Q: What does PBEsol give for ordered PuAs0.25P0.75 in Pm-3m?
A: The net magnetic moment μ is 2.5 Bohr magnetons per atom.

Q: What does HSE06 give for the (110) face of RuMnCrSb in F-43m (4.3 Å thick)?
A: The net magnetic moment μ is 2.0 Bohr magnetons per atom.

Q: What does HSE06 give for the (11-20) surface of CoPdCuSn in P3m1 (3.9 Å film)?
A: The net magnetic moment μ is 0.5 Bohr magnetons per atom.

Q: What does HSE06 give for the (001) face of perovskite VGdO3 (5.3 Å thick) (remark: not the ground state)?
A: The net magnetic moment μ is 1.8 Bohr magnetons per atom.

Q: What does HSE06 give for the (110) face of Ni5CoRh4 in C2/m (10.5 Å thick) (remark: doubtful: the run may have ended in a false, metastable or unconverged electronic or spin state)?
A: The net magnetic moment μ is 1.2 Bohr magnetons per atom.

As measured, GaNiFeMn (F-43m) has a saturation moment per atom of 0.8625 μB (5 K, SQUID magnetometry).
Q: What does r2SCAN give for GaNiFeMn in F-43m?
A: The net magnetic moment μ is 1.0 Bohr magnetons per atom.

Q: What does PBEsol give for a (110)-oriented film of CuNiCoTi (thickness ≈ 8 Å)?
A: The net magnetic moment μ is 0.1 Bohr magnetons per atom.

Q: What does HSE06 give for Ta4TiVO12 in Cm?
A: The net magnetic moment μ is 0.3 Bohr magnetons per atom.

Q: What does PBEsol give for the (10-10) face of Fe3Cr3GeAs2 in P-62m (15.3 Å thick)?
A: The net magnetic moment μ is 0.8 Bohr magnetons per atom.

Task: estimate the r2SCAN result for the (010) surface of TiVO4 in P21/m (5.5 Å film).
Answer: net magnetic moment μ 0.2 Bohr magnetons per atom

Task: estimate the HSE06 result for FePt2Zn in P4/mmm.
Answer: net magnetic moment μ 0.9 Bohr magnetons per atom

Task: estimate the PBEsol result for NiRh2Cs2S4 in Fmmm.
Answer: net magnetic moment μ 0.1 Bohr magnetons per atom

Task: estimate the PBEsol result for the (100) face of VCdO3 in Pnma (7.1 Å thick).
Answer: net magnetic moment μ 0.2 Bohr magnetons per atom

Q: What does MS-B86bl give for Ga2Mn2Si in P-3m1?
A: The net magnetic moment μ is 0.9 Bohr magnetons per atom.

Q: What does MS0 give for the (100) face of InCo2Nb2 in P4/mbm (3.5 Å thick)?
A: The net magnetic moment μ is 0.7 Bohr magnetons per atom.

Task: estimate the HSE06 result for the (010) face of AgCo3Nb2 in Ama2 (4.1 Å thick).
Answer: net magnetic moment μ 1.0 Bohr magnetons per atom

Q: What does LDA give for the (11-20) face of Np2NSb in R-3m (10.0 Å thick)?
A: The net magnetic moment μ is 1.9 Bohr magnetons per atom.

Task: estimate the HSE06 result for RuCo2Al in Fm-3m.
Answer: net magnetic moment μ 1.2 Bohr magnetons per atom

Task: estimate the r2SCAN result for the (10-11) face of Cu2NiCo2 in R-3m (6.4 Å thick).
Answer: net magnetic moment μ 0.9 Bohr magnetons per atom

Task: estimate the HSE06 result for a (110)-oriented film of CrGdO4 (thickness ~10 Å, S replacing the outermost O atoms).
Answer: net magnetic moment μ 1.3 Bohr magnetons per atom

Q: What does HISS give for the (110) face of AlCo3 in Fm-3m (7.9 Å thick) (remark: doubtful: the cells may be in different spin or electronic states, so their differences needn't come from the stated change)?
A: The net magnetic moment μ is 1.2 Bohr magnetons per atom.

Task: estimate the HSE06 result for a (110)-oriented film of Al2FeMn (thickness ≈ 8 Å).
Answer: net magnetic moment μ 1.5 Bohr magnetons per atom

Q: What does PBEsol give for the (110) face of FeFr3F6 in Fm-3m (13.5 Å thick)?
A: The net magnetic moment μ is 0.5 Bohr magnetons per atom.

Task: estimate the r2SCAN result for the (001) face of CrAsTe in P2_13 (12.5 Å thick).
Answer: net magnetic moment μ 1.0 Bohr magnetons per atom

Task: estimate the PBEsol result for Ga4Co5Ge in P4/mmm.
Answer: net magnetic moment μ 0.2 Bohr magnetons per atom

Task: estimate the r2SCAN+rVV10 result for the (110) face of Co2NbMg in Fm-3m (10.6 Å thick).
Answer: net magnetic moment μ 0.4 Bohr magnetons per atom

Q: What does WC give for the (010) face of CrAgBaTe3 in P2_1/m (8.5 Å thick)?
A: The net magnetic moment μ is 0.5 Bohr magnetons per atom.

Q: What does r2SCAN-L give for RuI3 in P-31m?
A: The net magnetic moment μ is 0.2 Bohr magnetons per atom.

Task: estimate the HSE06 result for LaYMo2O8 in I-4m2.
Answer: net magnetic moment μ 0.2 Bohr magnetons per atom

Task: estimate the HISS result for the (110) face of Heusler InPd2Gd (9.5 Å thick).
Answer: net magnetic moment μ 1.8 Bohr magnetons per atom

Q: What does HSEsol give for the (010) face of ErSeO3Cl in Pnma (3.5 Å thick)?
A: The net magnetic moment μ is 0.5 Bohr magnetons per atom.

Task: estimate the HSEsol result for CmO in Fm-3m (remark: not the ground state).
Answer: net magnetic moment μ 3.4 Bohr magnetons per atom